Computed values

The (110) surface of β-NiMn (4.1 Å slab) was studied in vdW-DF2, where its E<sub>vac</sub> − E<sub>F</sub> equals 4.3 eV.
When the (111) surface of Pd (Fm-3m) is measured, the work function is 5.9 eV ((111) face). The (111) surface of fcc palladium (13.4 Å slab) was studied in PBEsol, where its E<sub>vac</sub> − E<sub>F</sub> equals 5.4 eV.
Within PBE, the (100) surface of intermetallic PdAu (P4/nmm) (7.2 Å slab) is found to have an E<sub>vac</sub> − E<sub>F</sub> of 5.0 eV.
The (100) surface of tantalum molybdenum nitride TaMoN (P4/nmm) (6.2 Å slab) was studied in PBE, where its E<sub>vac</sub> − E<sub>F</sub> equals 3.8 eV.
Within PBE+D3(BJ), the (11-20) surface of pilsenite (Bi4Te3) (R-3m) (6.7 Å film) is found to have an E<sub>vac</sub> − E<sub>F</sub> of 4.4 eV.
Within PBEsol, the (11-20) surface of FePt (R-3m) (6.7 Å film) is found to have an E<sub>vac</sub> − E<sub>F</sub> of 4.8 eV.
The (010) surface of Ti<sub>2</sub>HfCN<sub>2</sub> (Imm2) (6.5 Å slab) was studied in PBE, where its E<sub>vac</sub> − E<sub>F</sub> equals 2.8 eV.
A (110)-cut slab of intermetallic MgIn (~9 Å thick ({100} of the parent cubic lattice)) was studied in PBEsol, where its E<sub>vac</sub> − E<sub>F</sub> equals 4.0 eV.
Within r2SCAN+rVV10, a 2D form of molybdenum rhenium selenide MoReSe<sub>4</sub> (Cm) (2-layer) is found to have an E<sub>vac</sub> − E<sub>F</sub> of 4.4 eV.
The (11-20) surface of intermetallic MoRu (P-6m2) (4.1 Å slab) was studied in PBE, where its E<sub>vac</sub> − E<sub>F</sub> equals 4.1 eV.
The (11-20) surface of intermetallic CoAl<sub>2</sub> (P-3m1) (5.5 Å slab) was studied in BLYP, where its E<sub>vac</sub> − E<sub>F</sub> equals 3.6 eV.
The (100) surface of intermetallic CoCuAl (I4mm) (7.2 Å slab) was studied in r²SCAN, where its E<sub>vac</sub> − E<sub>F</sub> equals 4.3 eV.
In experiments on the (111) surface of Mo (Im-3m), the work function is 4.3 eV (single crystal, (111) face, thermionic emission). Within PBE, the (111) surface of bcc molybdenum (5.4 Å slab) is found to have an E<sub>vac</sub> − E<sub>F</sub> of 4.0 eV.
As measured, TaN (phase not stated) has a work function of 4.3 eV (film, approximate, gate metal). The (10-10) surface of epsilon-tantalum(III) nitride (P-62m) (12.1 Å slab) was studied in revPBE, where its E<sub>vac</sub> − E<sub>F</sub> equals 4.3 eV.
Within PBE, the (11-20) surface of intermetallic TlIn (R-3m) (5.2 Å slab) is found to have an E<sub>vac</sub> − E<sub>F</sub> of 3.9 eV.
A 2D form of hafnium zirconium tin telluride HfZrSn<sub>2</sub>Te<sub>8</sub> was studied in LDA, where its E<sub>vac</sub> − E<sub>F</sub> equals 5.4 eV.
Within PBEsol, the (101) surface of gamma-zirconium monohydride (5.4 Å slab) is found to have an E<sub>vac</sub> − E<sub>F</sub> of 4.0 eV.
Within PBE, a (111)-cut slab of Ag (metallic silver) (≈7 Å thick, Ag → Pt substitution at the outermost Ag sites) is found to have an E<sub>vac</sub> − E<sub>F</sub> of 5.9 eV.
An I atom occupying a Te lattice site (I<sub>Te</sub>) in a sheet of InTe (indium(II) telluride) (25% I doping) was studied in PBE (remark: doubtful), where its E<sub>vac</sub> − E<sub>F</sub> equals 4.1 eV.
Within PBEsol, the (001) surface of intermetallic Ni<sub>3</sub>Al<sub>4</sub> (C2/m) (9.0 Å slab) is found to have an E<sub>vac</sub> − E<sub>F</sub> of 4.5 eV.
Within PBEsol, the (100) surface of epsilon-Cu3Sn (Pmmn) (8.5 Å film) is found to have an E<sub>vac</sub> − E<sub>F</sub> of 4.7 eV.
Within revPBE, the (11-20) surface of ZrTiGe2 (R-3m) (5.7 Å film) is found to have an E<sub>vac</sub> − E<sub>F</sub> of 3.9 eV.
Within PBE+D3(BJ), a sheet of Ca2FeO3Cl (P4/nmm) (1 layer) is found to have an E<sub>vac</sub> − E<sub>F</sub> of 4.8 eV.
Within PBE, the (001) surface of rock salt lanthanum monoantimonide (Fm-3m) (9.8 Å slab) is found to have an E<sub>vac</sub> − E<sub>F</sub> of 3.7 eV.
Within r²SCAN, the (100) surface of epsilon-Ag<sub>3</sub>Sn (Pmmn) (9.5 Å slab) is found to have an E<sub>vac</sub> − E<sub>F</sub> of 4.4 eV.
The (010) surface of Hf<sub>4</sub>CN (Cmmm) (3.8 Å slab) was studied in LDA, where its E<sub>vac</sub> − E<sub>F</sub> equals 3.4 eV.
The (100) surface of intermetallic IrCu<sub>5</sub> (C2/m) (12.5 Å slab) was studied in PBE, where its E<sub>vac</sub> − E<sub>F</sub> equals 5.1 eV.
The (11-20) surface of intermetallic AgCuAl<sub>3</sub> (P3m1) (8.4 Å slab) was studied in PBEsol, where its E<sub>vac</sub> − E<sub>F</sub> equals 4.5 eV.
Within AM05, the (010) surface of CoNiGeSi (Pmn21) (5.3 Å film) is found to have an E<sub>vac</sub> − E<sub>F</sub> of 4.5 eV.
Within PBE, a Si atom occupying a Bi lattice site (Si<sub>Bi</sub>) in a sheet of Bi<sub>2</sub>Te<sub>3</sub> (dibismuth tritelluride) (12.5% Si doping) (remark: doubtful) is found to have an E<sub>vac</sub> − E<sub>F</sub> of 5.0 eV.
Within rSCAN, a 2D form of 1T-titanium(IV) selenide (1-layer slab) (remark: doubtful) is found to have an E<sub>vac</sub> − E<sub>F</sub> of 5.5 eV.
Within PBE, the (110) surface of NbCoPb (F-43m) (4.2 Å film) is found to have an E<sub>vac</sub> − E<sub>F</sub> of 4.1 eV.